According to DSH, HfZrSnS6 (#146) (at 0.5 GPa) has a calculated Eg^dir of 2.108 eV.

According to r²SCAN, V2Ir3Sn (#123) (remark: without LO-TO splitting) has a highest optical phonon frequency at Γ of 309 cm-1.

According to GGA-PBEsol, Mg3CdS4 (#215) (-2.25% uniaxial strain along [001]) has an E_strain of 0.991 meV/atom and a σ (uniaxial, tension positive) of -0.563 GPa.

At the r2SCAN+D3(BJ) level, HBr phase III (at 1.5 GPa) (remark: without LO-TO splitting) shows a highest optical phonon frequency at Γ of 2215 cm-1.

According to GGA-PBEsol, MgLu2HfO6 (R-3) has a long-wavelength refractive index n∞ averaged over polarisation directions of 2.042 and a birefringence (ne − no) of -0.251.

At the MS2 level, Mo2IrRh (#123) (+2.4% biaxial strain in the (001) plane) shows an atomic volume of 15 Å³ per atom.

In the lab, unstrained LuIr (Pm-3m) shows a volume of 18.46 Å³/atom (diffraction). At the N12 level, LuIr (P63/mmc) (+2.4% uniaxial strain along [0001]) shows an atomic volume of 21 Å³ per atom.

At the HLE16 level, MgZn3S3Se (P3m1) (on the lattice of CdZn3S3Se) shows a calculated E_gap of 3.0 eV.

According to PET-OMAD-S (machine-learned potential), AlB4N5 (I-4) has a bulk modulus of 319 GPa.

At the r²SCAN level, Sn3S (#167) (remark: without LO-TO splitting) shows a highest optical phonon frequency at Γ of 143 cm-1.

According to r²SCAN, Pb3Sn2Se4Te (#160) has a ΔHf of -0.5 eV per atom.

According to PBEsol+D3(BJ), PF3 (#40) (at 0.5 GPa) (remark: without LO-TO splitting) has a highest optical phonon frequency at Γ of 793 cm-1.

At the HSE level, GaAl3N2Bi2 (Cmm2) shows a ΔHf of -0.2 eV per atom.

At the r²SCAN level, SrMn2Sb2 (P-3m1) (remark: not the ground state; doubtful: it relaxed to a cell whose proportions differ from the given one's by over 8%) shows a magnetic moment of 2.0 μB per atom.

According to GGA-PBEsol, face-centered cubic Pd has a λ of 0.329 and an electron mean free path at 300 K of 7.671 nm.

At the GGA-PBEsol level, RuAsTe (P21/c) (+1.8% shear strain between [100] and [010]) shows an E_strain of 2.067 meV/atom and a shear stress of 1.890 GPa.

At the GGA-PBEsol level, Sc4InN2S (#187) shows a lowest zone-centre optic mode frequency (negative when imaginary) of 77.89 cm-1, a 300 K lattice-scattering resistivity along c of 318.1 μΩ-cm, a λ of 0.318 and an electron mean free path at 300 K of 6.858 nm.

At the GGA-PBEsol level, Sn2GeSi (#42) (-1.5% biaxial strain in the (100) plane) shows an electronic DOS in a window of about ±0.2 eV centered on the Fermi energy of 0.125 states/eV per atom, an E_strain of 3.005 meV/atom and an average in-plane stress (σxx + σyy)/2 (tensile > 0) of -1.137 GPa.

At the r²SCAN level, AlGaNAs (#26) shows a ΔHf of -0.6 eV per atom.

At the r²SCAN level, TaMoRu3Ir3 (#187) shows an electronic DOS in a window of about ±0.2 eV centered on the Fermi energy of 0.695 states/eV per atom.

According to HSE, CdRuPdIn (F-43m) (on the lattice of MgRuPdIn) has an electronic DOS in a window of about ±0.2 eV centered on the Fermi energy of 0.334 states/eV per atom and an average Fermi velocity of 6.624 10⁵ m/s.

At the HSE level, SrAuZn2Ga (#44) shows a ΔHf of -0.4 eV per atom.

According to DFT-LDA, Cs3AgBr4 (#221) has an atomic volume of 39 Å³ per atom.

As measured, InAs (F-43m) has a volume of 27.79 Å³/atom (diffraction). According to r²SCAN, InAs (#205) has an atomic volume of 26 Å³ per atom.

At the PET-MAD-S 1.6 (machine-learned potential) level, Hf2Nb4CN5 (#156) shows a lowest zone-centre optic mode frequency (negative when imaginary) of 75.82 cm-1.

According to MACE-MPA-0 (machine-learned potential), D022 TaPt3 has a Voigt–Reuss–Hill shear modulus of 113.3 GPa, a Hill Young's modulus EH of 301.6 GPa, a single-crystal elastic constant C11 of 408.7 GPa, a single-crystal elastic constant C12 of 253.6 GPa, a single-crystal elastic constant C13 of 235.2 GPa and a single-crystal elastic constant C33 of 410.8 GPa.

At the r²SCAN level, In7N2P4As (#160) (-0.75% uniaxial strain along [11-20]) shows an E_strain of 0.319 meV/atom and a σ (uniaxial, tension positive) of -0.635 GPa.

At the GGA-PBEsol level, InGa3Al4N8 (#160) shows a density of 4.953 g/cm³, a mean nearest-neighbour (NN) spacing of 1.918 angstrom, a lattice parameter a of 3.176 angstrom, a lattice constant c of 62.62 angstrom and an average nearest-neighbor distance at the 4-coordinate N site of 1.951 angstrom.

According to r²SCAN, Ti2Ag (#139) (-2% uniaxial strain along [100]) has a lowest zone-centre optic mode frequency (negative when imaginary) of 126.4 cm-1.

At the HSE level, CsKTl2Pb2 (#99) shows a ΔHf of -0.2 eV per atom.

According to DFT-LDA, VGa2F4 (I4/mmm) has a magnetic moment of 0.3 μB per atom.

At the r²SCAN level, HfPdGe2 (#123) shows an electronic DOS in a window of about ±0.2 eV centered on the Fermi energy of 0.485 states/eV per atom, an average Fermi velocity of 6.040 10⁵ m/s, an intraband plasma frequency ωp (isotropic average) of 6.282 eV, a free-carrier plasma energy in the ab plane of 5.771 eV, a ħω_p,c of 7.196 eV and a direction-averaged ρλ of 9.320 10⁻¹⁶ Ω m².